Calculated properties

Within PBEsol, KClF2 (R-3m) is found to have a ρ of 2.691 g cm⁻³, a ⟨dNN⟩ of 2.082 Å, a cell length a of 5.108 Å, a unit cell dimension c of 9.220 Å and a mean bond length between the K site and its 2 nearest neighbours of 2.751 Å. Within PBE+D3(BJ), ScBN2 (R3) is found to have a ρ of 2.984 g cm⁻³, a ⟨dNN⟩ of 1.612 Å, a cell length a of 4.963 Å, a unit cell dimension c of 19.67 Å and a mean bond length between the Sc site and its 3 nearest neighbours of 2.044 Å. Within PBE, ordered Sn₀.₂₅Si₀.₇₅O₂ (Pmm2, no. 25) is found to have a ρ of 4.997 g cm⁻³, a ⟨dNN⟩ of 1.811 Å, a cell length a of 6.216 Å, a unit-cell parameter b of 6.227 Å and a unit cell dimension c of 5.683 Å. Within PBE+D3(BJ), ReSTe (P3m1) is found to have a ρ of 9.521 g cm⁻³, a ⟨dNN⟩ of 2.527 Å, a cell length a of 3.277 Å, a unit cell dimension c of 25.94 Å and a mean bond length between the Re site and its 6 nearest neighbours of 2.562 Å. Within PBE, BaSc2TiO6 (R32) is found to have a ρ of 4.547 g cm⁻³, a ⟨dNN⟩ of 1.988 Å, a cell length a of 5.657 Å, a unit cell dimension c of 14.67 Å and a mean bond length between the Ti site and its 3 nearest neighbours of 1.838 Å. Within PBE, La₂SSe₂ (P6̄m2, no. 187) is found to have a ρ of 4.425 g cm⁻³, a ⟨dNN⟩ of 2.923 Å, a cell length a of 4.635 Å, a unit cell dimension c of 9.437 Å and an average first-shell bond length around the La site of 2.991 Å. Within PBEsol, Ba₈As₄OH₂ (I4/mmm, no. 139) is found to have a ρ of 5.276 g cm⁻³, a ⟨dNN⟩ of 2.800 Å and a unit cell dimension c of 35.50 Å. Measurements on ZrSiO4 (zircon, I41/amd) find a density of 4.6 g/cm³ (pycnometry). Within PBEsol, zirconium(IV) silicate (P4/nbm, no. 125) is found to have a ρ of 5.247 g cm⁻³, a ⟨dNN⟩ of 1.757 Å, a cell length a of 5.071 Å, a unit cell dimension c of 4.513 Å and a mean bond length between the Si site and its 4 nearest neighbours of 1.669 Å. Within PBE, RuNiGeSi (Pm, no. 6) is found to have a ρ of 7.910 g cm⁻³, a ⟨dNN⟩ of 2.377 Å, a cell length a of 5.678 Å, a unit-cell parameter b of 3.108 Å, a unit cell dimension c of 6.196 Å and a β angle of the conventional unit cell of 90.12 deg. In₂Ga₂AlSb₅ (R3m, no. 160) was studied in PBEsol, where its ρ equals 5.353 g cm⁻³, its ⟨dNN⟩ equals 2.687 Å, its cell length a equals 4.455 Å, its unit cell dimension c equals 54.41 Å and its mean bond length between the Sb site and its 4 nearest neighbours equals 2.727 Å. PdCo (P-3m1) was studied in PBEsol, where its ρ equals 10.82 g cm⁻³, its ⟨dNN⟩ equals 2.490 Å, its cell length a equals 2.641 Å, its unit cell dimension c equals 8.400 Å and its mean bond length between the Co site and its 12 nearest neighbours equals 2.566 Å. Within r2SCAN, Hf2NbN3 (Cmcm) is found to have a ρ of 12.08 g cm⁻³, a ⟨dNN⟩ of 2.211 Å, a cell length a of 4.482 Å, a unit-cell parameter b of 13.48 Å and a unit cell dimension c of 4.477 Å. Within PBEsol, Cd₃SSeTe (Cc, no. 9) is found to have a ρ of 5.526 g cm⁻³, a ⟨dNN⟩ of 2.594 Å, a cell length a of 7.504 Å, a unit-cell parameter b of 13.03 Å, a unit cell dimension c of 7.500 Å and a β angle of the conventional unit cell of 109.3 deg. In the lab, unstrained CdS (cubic, F-43m) shows a density of 4.82 g/cm³. Within PBEsol, zinc-blende CdS (F-43m) (-2% uniaxial strain along [001]) is found to have a ρ of 4.851 g cm⁻³, a ⟨dNN⟩ of 2.523 Å, a shortest Cd–X distance (X in the first shell) of 2.523 Å, a first-shell Cd bond distance (max.) of 2.523 Å and a mean transverse strain ε_trans of 0.856 %. Zr₅HfN₆ (Pmmm, no. 47) was studied in PBEsol, where its ρ equals 8.488 g cm⁻³, its ⟨dNN⟩ equals 2.262 Å, its cell length a equals 3.206 Å, its unit-cell parameter b equals 4.542 Å, its unit cell dimension c equals 9.655 Å and its mean bond length between the Hf site and its 6 nearest neighbours equals 2.251 Å. YInN₂ (R3̄m, no. 166) was studied in PBEsol, where its ρ equals 7.183 g cm⁻³, its ⟨dNN⟩ equals 2.375 Å, its cell length a equals 3.409 Å, its unit cell dimension c equals 15.97 Å and its mean bond length between the In site and its 6 nearest neighbours equals 2.373 Å. Within r2SCAN, ordered Ga₀.₅Al₁.₅Se₃ (Cm, no. 8) is found to have a ρ of 4.661 g cm⁻³, a ⟨dNN⟩ of 2.429 Å, a cell length a of 16.25 Å, a unit-cell parameter b of 3.805 Å, a unit cell dimension c of 7.381 Å and a β angle of the conventional unit cell of 102.8 deg. GeZrCSn (P3m1, no. 156) was studied in rev-vdW-DF2, where its ρ equals 6.013 g cm⁻³, its ⟨dNN⟩ equals 2.362 Å, its cell length a equals 3.481 Å, its unit cell dimension c equals 15.50 Å and its average first-shell bond length around the Zr site equals 2.558 Å. ZrW₃C₂ (P6₃/mmc, no. 194) was studied in PBEsol, where its ρ equals 13.87 g cm⁻³, its ⟨dNN⟩ equals 2.270 Å, its cell length a equals 3.033 Å, its unit cell dimension c equals 20.05 Å and its mean bond length between the Zr site and its 12 nearest neighbours equals 3.063 Å. SnPb₂C₃ (Imm2, no. 44) was studied in PBEsol, where its ρ equals 9.014 g cm⁻³, its ⟨dNN⟩ equals 2.212 Å, its cell length a equals 3.667 Å, its unit-cell parameter b equals 11.01 Å, its unit cell dimension c equals 5.192 Å and its mean bond length between the Pb site and its 4 nearest neighbours equals 2.279 Å. palladium monogermanide (P6₃/mmc, no. 194) (initially NiAs-type) was studied in PBE, where its ρ equals 8.612 g cm⁻³, its ⟨dNN⟩ equals 2.585 Å, its cell length a equals 3.699 Å, its unit cell dimension c equals 5.828 Å and its shortest interatomic distance involving Pd equals 2.585 Å. Within r2SCAN, ScBa₂BiO₆ (P4/mmm, no. 123) is found to have a ρ of 6.935 g cm⁻³, a ⟨dNN⟩ of 2.238 Å, a cell length a of 4.219 Å, a unit cell dimension c of 8.403 Å and a mean bond length between the Ba site and its 3 nearest neighbours of 2.842 Å. When C (P63/mmc) is measured, a = 2.52, c = 4.12 Å (diffraction). When C (hexagonal (graphite), P63/mmc) is measured, the density is 2.25 g/cm³. lonsdaleite (carbon) (P6₃/mmc, no. 194) was studied in rev-vdW-DF2, where its ρ equals 3.491 g cm⁻³, its ⟨dNN⟩ equals 1.542 Å, its cell length a equals 2.512 Å, its unit cell dimension c equals 4.183 Å and its shortest interatomic distance involving C equals 1.542 Å. Within PBE, SnPO₃ (P2₁/c, no. 14) is found to have a ρ of 3.092 g cm⁻³, a ⟨dNN⟩ of 1.668 Å, a cell length a of 5.579 Å, a unit-cell parameter b of 8.396 Å, a unit cell dimension c of 10.62 Å and a β angle of the conventional unit cell of 121.4 deg. Within PBEsol, ordered Sn₁.₅Si₁.₅C₂ (P1, no. 1) is found to have a ρ of 5.049 g cm⁻³, a ⟨dNN⟩ of 1.914 Å, a cell length a of 3.245 Å, a unit-cell parameter b of 4.598 Å, a unit cell dimension c of 11.02 Å and a mean bond length between the C site and its 4 nearest neighbours of 1.910 Å. Within PBE, ordered InP₀.₅Sb₀.₅ (C222, no. 21) is found to have a ρ of 6.442 g cm⁻³, a ⟨dNN⟩ of 2.805 Å, a cell length a of 3.238 Å, a unit-cell parameter b of 7.732 Å, a unit cell dimension c of 7.874 Å and a mean bond length between the P site and its 6 nearest neighbours of 2.900 Å. Within r²SCAN+rVV10, PdO₈ICl (R3, no. 146) is found to have a ρ of 4.208 g cm⁻³, a ⟨dNN⟩ of 1.666 Å, a cell length a of 5.030 Å, a unit cell dimension c of 21.44 Å and a mean bond length between the Pd site and its 6 nearest neighbours of 2.176 Å. When GaN (P63mc) at ambient pressure is measured, the density is 6.1 g/cm³ (298 K). Within rVV10, α-gallium mononitride (P = 1.5 GPa) is found to have a ρ of 5.875 g cm⁻³, a ⟨dNN⟩ of 1.972 Å and a shortest interatomic distance involving Ga of 1.972 Å. Cd₂BiAsS₆ (P3̄1c, no. 163) was studied in PBE, where its ρ equals 4.525 g cm⁻³, its ⟨dNN⟩ equals 2.523 Å, its cell length a equals 6.630 Å and its unit cell dimension c equals 13.52 Å. Within r2SCAN, ordered Cd₀.₂₅Zn₀.₇₅O (R3m, no. 160) is found to have a ρ of 6.047 g cm⁻³, a ⟨dNN⟩ of 1.983 Å, a cell length a of 3.282 Å, a unit cell dimension c of 32.91 Å and a mean bond length between the Cd site and its 4 nearest neighbours of 2.160 Å. In the lab, InSe (phase not stated) shows a density of 5.55 g/cm³. InSe (Pnnm) was studied in PBEsol, where its ρ equals 6.345 g cm⁻³, its ⟨dNN⟩ equals 2.641 Å, its cell length a equals 4.464 Å, its unit-cell parameter b equals 11.03 Å, its unit cell dimension c equals 4.121 Å and its mean bond length between the Se site and its 3 nearest neighbours equals 2.685 Å. BaAl₂HfO₆ (R32, no. 155) was studied in PBE, where its ρ equals 6.926 g cm⁻³, its ⟨dNN⟩ equals 2.013 Å, its cell length a equals 5.393 Å, its unit cell dimension c equals 13.30 Å and its mean bond length between the Hf site and its 3 nearest neighbours equals 2.055 Å.